Computed values

According to DFT-PBE, Li4InVO6 (Cm, monoclinic) ((001)-plane biaxial strain: -1%) has an average volume per atom of 12.0 Å^3/atom.

Experimentally, SrBiO3 (P21/c) has a volume of 15.38 Å³/atom (diffraction). At the DFT-PBEsol level, SrBiO3 (P21/c) shows an average volume per atom of 15.4 Å^3/atom.

According to GFN1-xTB (tight binding), Si5CGe4 (I-4m2) has a calculated direct gap E_g,dir of 0.245 eV.

At the GFN1-xTB (tight binding) level, Ti4VC5 (R-3m, rhombohedral) shows a c44 of 134.4 GPa, a VRH Poisson's ratio of 0.285, a v_L (polycrystal) of 9.086 km/s, a polycrystalline shear wave velocity of 4.982 km/s and a Θ_D (elastic) of 782.8 K.

In the lab, unstrained ZnTe (F-43m) shows a volume of 28.22 Å³/atom (diffraction). According to SevenNet-l3i5 (machine-learned potential), zincblende zinc telluride ((110)-plane biaxial strain: -1%) has an average volume per atom of 29.2 Å^3/atom.

At the revTPSS level, PbSnSeTe (P4/mmm, tetragonal) ((001)-plane biaxial strain: -2%) shows an average volume per atom of 29.5 Å^3/atom.

At the PET-OMat-S (machine-learned potential) level, ordered W0.375Mo0.625N (C2/m, monoclinic) (remark: without LO-TO splitting) shows an ω_max(Γ) of 580 1/cm.

As measured, Si3N4 (P63/m) has a highest zone-centre phonon of 1047 cm⁻¹ (Raman). At the DFT-PBEsol level, willemite-II silicon nitride (remark: without LO-TO splitting) shows an ω_max(Γ) of 922 1/cm.